First-principles data

Within DFT-PBE, cubic FeBaO₃ (spins antiparallel between neighbouring (111) planes) is found to have an atomic volume of 12.6 Å^3/atom. In the lab, FeBaO3 (R3m) shows a volume of 13.08 Å³/atom (293 K, diffraction). Within DFT-PBE, cubic Fe₂Lu [No. 227] is found to have a net magnetic moment μ of 0.95 μB/atom. When it is measured, the saturation moment per atom is 0.99 μB (C15). Within DFT-PBEsol, tetragonal GeSb₂Te₄ [No. 119] (remark: without LO-TO splitting) is found to have a maximum zone-center phonon frequency (no LO-TO splitting) of 110 1/cm. Measurements on GeSb2Te4 (alloy, R-3m) find a highest zone-centre phonon of 172.5 cm⁻¹ (film, Raman scattering at 633 nm). tetragonal ordered Sn₀.₅Ge₀.₅C₇ [No. 115] (-0.5% biaxial strain parallel to (001)) was studied in DFT-PBE, where its lattice parameter a equals 5.549 Å, its lattice constant c equals 3.957 Å, its density ρ equals 4.899 g/cm^3, its mean NN distance equals 1.669 Å, its d_min(Sn–first shell) equals 1.943 Å and its maximum first-shell bond length around tin equals 1.943 Å. Pb2ZrRuO6 [I4/m] was studied in DFT-PBE, where its net magnetic moment μ equals 0.20 μB/atom. Within hybrid DFT (HSE06), In2Al3P2As3 [R3m] (at 2 GPa) is found to have a calculated E_gap of 1.48 eV. monoclinic SnGeSi₄O₁₂ [No. 5] (+1% biaxial strain parallel to (001)) was studied in rigid-ion Morse (force field), where its atomic volume equals 14.5 Å^3/atom. trigonal ordered W₀.₅Mo₀.₅S₁.₅Te₀.₅ [No. 156] was studied in DFT (LDA), where its effective mass of electrons equals 0.56 m_0. Within PET-OMat-S (machine-learned potential), TaNbNi2Al4 [Cm] is found to have a bulk elastic modulus of 139 GPa. Within PBE+D2, tetragonal ordered CaZr₀.₅Ti₀.₅O₃ [No. 123] is found to have an effective mass of electrons of 0.62 m_0. Within DFT (r2SCAN), δ′-NbN is found to have a density ρ of 8.332 g/cm^3, a mean NN distance of 2.210 Å, a lattice parameter a of 2.970 Å, a lattice constant c of 5.579 Å and an average distance from the Nb site to its 6 nearest neighbors of 2.210 Å. In the lab, it shows a = 2.968, c = 5.535 Å (δ (NbN II), hexagonal, X-ray powder diffraction). In the lab, NbN (phase not stated) shows a density of 8 g/cm³. In4N3As [Amm2] was studied in PBE+SOC, where its DOS near E_F (about ±0.2 eV) equals 0.118 states/eV per atom. trigonal ordered Hf₀.₅Zr₀.₅N [No. 164] (ordered P3̄m1 structure with 38% unlike-atom pairs) was studied in DFT-PBE, where its E_f equals -1.72 eV per atom. rhombohedral ordered Zr₀.₈Hf₀.₂O₂ [No. 166] was studied in DFT-PBE, where its effective mass of electrons equals 0.86 m_0. rhombohedral Sn₃SSe₅ [No. 146] (+1.5% (0001) biaxial strain, out-of-plane dimension fixed) was studied in PET-OMAD-S+D3(BJ) (machine-learned potential), where its strain energy E_s equals 4.634 meV atom⁻¹ and its direction-averaged in-plane stress σ_ip (positive for tension) equals 2.110 GPa. tetragonal ordered InAs₀.₅Sb₀.₅ [No. 115] was studied in DFT-PBE, where its density ρ equals 6.823 g/cm^3, its mean NN distance equals 2.941 Å, its lattice parameter a equals 5.716 Å, its lattice constant c equals 3.175 Å and its average distance from the As site to its 4 nearest neighbors equals 2.902 Å. Within DFT-PBEsol, RbCuAlN2 [P-4m2] (+1% biaxial strain in the (001) plane) is found to have a DOS near E_F (about ±0.2 eV) of 0.553 states/eV per atom, a spin polarization near E_F of 22.42 %, a largest local spin magnetic moment μ_spin of 0.216 μ_B, a strain energy E_s of 1.507 meV atom⁻¹ and a direction-averaged in-plane stress σ_ip (positive for tension) of 1.317 GPa. trigonal ordered Cd₀.₈₇₅Mg₀.₁₂₅Se [No. 156] was studied in PET-OMat-S (machine-learned potential) (remark: without LO-TO splitting), where its maximum zone-center phonon frequency (no LO-TO splitting) equals 282 1/cm. Within B3LYP, Sn2Si5Ge7 [Imm2] (Imm2 order with 48% unlike pairs) is found to have a calculated E_gap of 1.39 eV. Within PET-OMAD-S (machine-learned potential), a sheet of SnHfSe₄ is found to have an E_f of -0.78 eV per atom. monoclinic Ni₃Co₅Fe₈ [No. 10] was studied in EAM (force field) (remark: doubtful: it relaxed to a cell whose proportions differ from the given one's by over 8%), where its atomic volume equals 11.4 Å^3/atom. Ge3Si7 [R3m] (+0.8% biaxial strain in the (010) plane) was studied in PET-OMAD-S (machine-learned potential), where its strain energy E_s equals 1.445 meV atom⁻¹ and its direction-averaged in-plane stress σ_ip (positive for tension) equals 1.356 GPa. Within optB88-vdW, scheelite-type TcAgO₄ (+1% [001] uniaxial strain) is found to have a calculated direct band gap of 1.683 eV. Within DFT-PBE, orthorhombic ordered PbZr₀.₅Hf₀.₅O₃ [No. 38] is found to have an E_f of -2.54 eV per atom.